Computed values

Zn6AuIr5 in Immm by r2SCAN -> unit-cell edge length a 4.258 Å, length of lattice vector b 6.084 Å, c lattice constant 12.76 Å
TeO3 in P6322, vanadium replacing tellurium, 1 of 12 replaced by r2SCAN -> unit-cell edge length a 4.769 Å, c lattice constant 4.439 Å, ⟨d_NN⟩ (dopant site, 6-fold coordination) 1.866 Å, relative variation of the volume per atom -0.264 %
MgZn2Te3 in Cc, Se substituting for Te (site 3 of 3), 1 in 18 by r2SCAN -> unit-cell edge length a 7.601 Å, length of lattice vector b 13.19 Å, c lattice constant 7.576 Å, ⟨d_NN⟩ (dopant site, 4-fold coordination) 2.535 Å, relative variation of the volume per atom -1.262 %
3R-MoS2, rhodium replacing molybdenum, Rh doping level: 5% by r2SCAN+D3(BJ) -> unit-cell edge length a 3.181 Å, c lattice constant 18.38 Å, ⟨d_NN⟩ (dopant site, 6-fold coordination) 2.386 Å, relative variation of the volume per atom 0.244 %
V2In2O7 in C2/m by PBEsol -> unit-cell edge length a 6.320 Å, length of lattice vector b 9.147 Å, c lattice constant 5.136 Å, ∠(a, c) of the conventional cell 99.98 degrees
Pd5MnAs in P4/mmm by r2SCAN -> unit-cell edge length a 3.961 Å, c lattice constant 6.946 Å
Al2InIr3 in P4/mmm by r2SCAN -> unit-cell edge length a 2.988 Å, c lattice constant 9.782 Å, D_calc 14.18 g cm⁻³, average nearest-neighbor distance 2.616 Å, minimum nearest-neighbour distance 2.558 Å
PbTe3 in P4/nmm, aluminum replacing lead, 1 of 8 replaced by r2SCAN -> unit-cell edge length a 4.430 Å, c lattice constant 13.60 Å, ⟨d_NN⟩ (dopant site, 6-fold coordination) 2.907 Å, relative variation of the volume per atom -1.009 %
Al6GaAs7 in R3, silicon replacing arsenic (site 1 of 3), 1 of 28 replaced by r2SCAN -> unit-cell edge length a 10.62 Å, c lattice constant 9.845 Å, ⟨d_NN⟩ (dopant site, 4-fold coordination) 2.416 Å, relative variation of the volume per atom 0.099 %
La2Au4CuGa3 in P-4m2 by PBEsol -> unit-cell edge length a 4.437 Å, c lattice constant 10.19 Å
Ni3PtLa2As4 in C222 by r2SCAN -> unit-cell edge length a 6.093 Å, length of lattice vector b 6.103 Å, c lattice constant 9.522 Å
Ge in P43212 by r2SCAN -> unit-cell edge length a 5.946 Å, c lattice constant 7.105 Å [expt.: a = 5.93, c = 6.98 Å (γ-Ge, tetragonal, decompressed from β-Ge)]
Fe2Te in P-3m1, Ru substituting for Fe (10-fold site), 1 in 16 by r2SCAN+D3(BJ) -> unit-cell edge length a 4.165 Å, c lattice constant 7.563 Å, ⟨d_NN⟩ (dopant site, 10-fold coordination) 2.681 Å, relative variation of the volume per atom -0.329 %
wolframite-type MoMgO4, arsenic replacing molybdenum, 1 of 4 replaced by HSE06 -> unit-cell edge length a 4.637 Å, length of lattice vector b 5.634 Å, c lattice constant 4.896 Å, ⟨d_NN⟩ (dopant site, 4-fold coordination) 1.805 Å, relative variation of the volume per atom -1.790 %
La2SSe2 in Cmcm by PBEsol -> unit-cell edge length a 4.169 Å, length of lattice vector b 13.71 Å, c lattice constant 9.670 Å, D_calc 5.621 g cm⁻³, average nearest-neighbor distance 2.868 Å, average bond length from S to its 4 closest atoms 2.798 Å
inverse Heusler GaCoMn2 by PBEsol (remark: doubtful) -> unit-cell edge length a 5.664 Å [expt.: a = 5.862 Å (polycrystal, powder XRD)]
Pt4PdCu7 in P-3m1 by r2SCAN -> unit-cell edge length a 2.697 Å, c lattice constant 25.27 Å
Cu4Co3 in I4mm by r2SCAN -> unit-cell edge length a 2.489 Å, c lattice constant 25.45 Å, D_calc 9.079 g cm⁻³, average nearest-neighbor distance 2.474 Å, minimum nearest-neighbour distance 2.438 Å
Cr3Si in Pm-3n, In substituting for Cr, 1 in 24 by r2SCAN -> unit-cell edge length a 4.523 Å, ⟨d_NN⟩ (dopant site, 14-fold coordination) 2.695 Å, relative variation of the volume per atom 2.926 %
W2STe3 in P-3m1 by r2SCAN+rVV10 -> unit-cell edge length a 3.438 Å, c lattice constant 27.67 Å
CoCs2S2F in P-3m1 by HSE06 -> unit-cell edge length a 3.669 Å, c lattice constant 11.37 Å, D_calc 5.109 g cm⁻³, average nearest-neighbor distance 2.639 Å, average bond length from S to its 3 closest atoms 2.378 Å
OsYRa2O6 in I4/mmm by r2SCAN (remark: not the ground state) -> unit-cell edge length a 5.983 Å, c lattice constant 8.460 Å
TcSr2O4, (001)-oriented slab, around 13 Å in thickness by PBEsol -> unit-cell edge length a 3.834 Å, average nearest-neighbor distance 2.146 Å, thickness excluding van der Waals radii 10.60 Å
GaCo2Sc3 in P4/mmm by PBEsol -> unit-cell edge length a 3.123 Å, c lattice constant 9.717 Å
Co3La3Sb in P63/m, bismuth replacing antimony, 1 of 4 replaced by r2SCAN (remark: doubtful: the cells may differ in a second way, such as a distortion that only some of them made, so their differences needn't come from the stated change) -> unit-cell edge length a 9.670 Å, c lattice constant 4.327 Å
TiAu3NaTe4 in P-43m, selenium replacing tellurium, Se doping level: 12.5% by HSE06 -> unit-cell edge length a 6.454 Å, ⟨d_NN⟩ (dopant site, 5-fold coordination) 2.653 Å, relative variation of the volume per atom -2.169 %
Ti2As in P31m by r2SCAN -> unit-cell edge length a 6.794 Å, c lattice constant 3.593 Å
C54 TiSi2, tungsten replacing silicon, 1 of 24 replaced by r2SCAN -> unit-cell edge length a 4.784 Å, length of lattice vector b 8.224 Å, c lattice constant 8.600 Å, ⟨d_NN⟩ (dopant site, 10-fold coordination) 2.685 Å, relative variation of the volume per atom 1.006 %
Zn2MgO3 in P-3m1 by r2SCAN -> unit-cell edge length a 3.004 Å, c lattice constant 14.71 Å
TlBaO6I in P312 by HSE06 -> unit-cell edge length a 5.552 Å, c lattice constant 5.615 Å
Ba3SrNb2O9 in P-3m1, Y substituting for Ba (12-fold site), 1 in 9 by r2SCAN -> unit-cell edge length a 5.952 Å, c lattice constant 7.459 Å, ⟨d_NN⟩ (dopant site, 12-fold coordination) 2.793 Å, relative variation of the volume per atom -2.651 %
PtCoSe4, isolated sheet by r2SCAN -> unit-cell edge length a 3.510 Å, length of lattice vector b 6.099 Å, thickness excluding van der Waals radii 2.747 Å